Computed values

When CsCl-type ruthenium aluminide is calculated with DFT (LDA), the elastic constant C44 is 139.9 GPa, the Poisson's ratio (Hill average) is 0.282, the longitudinal speed of sound in a polycrystal is 6.873 km/s, the transverse speed of sound in a polycrystal is 3.789 km/s and the elastic Debye temperature is 535.6 K. In experiments on RuAl (Pm-3m), the Poisson's ratio is 0.28 (polycrystal, experimental column of Table 8).
When hexagonal Li3Sb (space group P63/mmc) is calculated with PET-OMAD-S (machine-learned potential), the elastic constant C44 is 14.16 GPa, the Poisson's ratio (Hill average) is 0.182, the longitudinal speed of sound in a polycrystal is 4.395 km/s, the transverse speed of sound in a polycrystal is 2.740 km/s and the elastic Debye temperature is 335.5 K.
When ordered Ga0.5Al0.5Bi (space group R3m) is calculated with PET-OMat-S (machine-learned potential), the elastic constant C44 is 18.06 GPa, the Poisson's ratio (Hill average) is 0.260, the longitudinal speed of sound in a polycrystal is 3.179 km/s, the transverse speed of sound in a polycrystal is 1.811 km/s and the elastic Debye temperature is 185.4 K.
When alpha-quartz SiO2 (space group P3121) is calculated with non-SCC DFTB (tight binding), the elastic constant C44 is 46.73 GPa, the Poisson's ratio (Hill average) is 0.015, the longitudinal speed of sound in a polycrystal is 5.142 km/s, the transverse speed of sound in a polycrystal is 3.609 km/s and the elastic Debye temperature is 505.3 K. As measured, it has a C44 of 57.9 GPa (quartz, single crystal, 293 K), a Poisson's ratio of 0.08 (quartz, isotropic mean value for mineral), a longitudinal speed of sound of 6.05 km/s (α-quartz, 298 K), a transverse speed of sound of 4.09 km/s (295 K, Voigt-Reuss-Hill average of measured elastic constants) and a Debye temperature of 586 K (quartz, single crystal).
We ran MACE-MPA-0 (machine-learned potential) on Ba1 O2 S1 Ti1 (space group P4/mmm) and found that its elastic constant C44 is 51.17 GPa, its Poisson's ratio (Hill average) is 0.267, its longitudinal speed of sound in a polycrystal is 6.216 km/s, its transverse speed of sound in a polycrystal is 3.503 km/s and its elastic Debye temperature is 456.6 K.
We ran PET-OMat-S (machine-learned potential) on Ni1 Pt2 Rh1 (space group P3m1) and found that its elastic constant C44 is 22.78 GPa, its Poisson's ratio (Hill average) is 0.391, its longitudinal speed of sound in a polycrystal is 4.266 km/s, its transverse speed of sound in a polycrystal is 1.807 km/s and its elastic Debye temperature is 250.6 K.
When Mg5STe4 (space group R3m) is calculated with MACE-MPA-0 (machine-learned potential), the elastic constant C44 is 10.84 GPa, the Poisson's ratio (Hill average) is 0.352, the longitudinal speed of sound in a polycrystal is 4.146 km/s, the transverse speed of sound in a polycrystal is 1.983 km/s and the elastic Debye temperature is 209.2 K.
When hcp zinc (space group P63/mmc) is calculated with CHGNet 0.3.0 (machine-learned potential), the elastic constant C44 is 12.91 GPa, the Poisson's ratio (Hill average) is 0.405, the longitudinal speed of sound in a polycrystal is 3.343 km/s, the transverse speed of sound in a polycrystal is 1.338 km/s and the elastic Debye temperature is 181.5 K. As measured, it has a C44 of 38.3 GPa (single crystal, 298 K, adiabatic), a Poisson's ratio of 0.25 (298 K), a longitudinal speed of sound of 4210 m/s, or 4.21 km/s (rolled), a transverse speed of sound of 2400 m/s, or 2.4 km/s and a Debye temperature of 235 K (approximate value).
We ran PET-OMat-S (machine-learned potential) on Fe3 Ge1 O1 S4 (space group P-6m2) and found that its elastic constant C44 is 6.78 GPa.
We ran MACE-MPA-0 (machine-learned potential) on B1 Ni6 Sn2 (space group P-62m) and found that its elastic constant C44 is 64.02 GPa, its Poisson's ratio (Hill average) is 0.379, its longitudinal speed of sound in a polycrystal is 4.722 km/s, its transverse speed of sound in a polycrystal is 2.087 km/s and its elastic Debye temperature is 301.6 K.
When L12 MgAg3 is calculated with DFT-PBE, the elastic constant C44 is 44.17 GPa, the Poisson's ratio (Hill average) is 0.337, the longitudinal speed of sound in a polycrystal is 3.830 km/s, the transverse speed of sound in a polycrystal is 1.900 km/s and the elastic Debye temperature is 241.6 K.
When Au2 In1 Li4 Sn1 (space group R3m) is calculated with MACE-MPA-0 (machine-learned potential), the elastic constant C44 is 20.44 GPa.